First-principles data

RuSn (#221) by HSE06 => computed band gap 0.00 eV
coloradoite (mercuric telluride), P = 6 GPa by Stillinger-Weber (force field) => volume 29.9 Å³ per atom; vs experiment: HgTe (F-43m) at ambient pressure: volume = 33.85 Å³/atom (diffraction)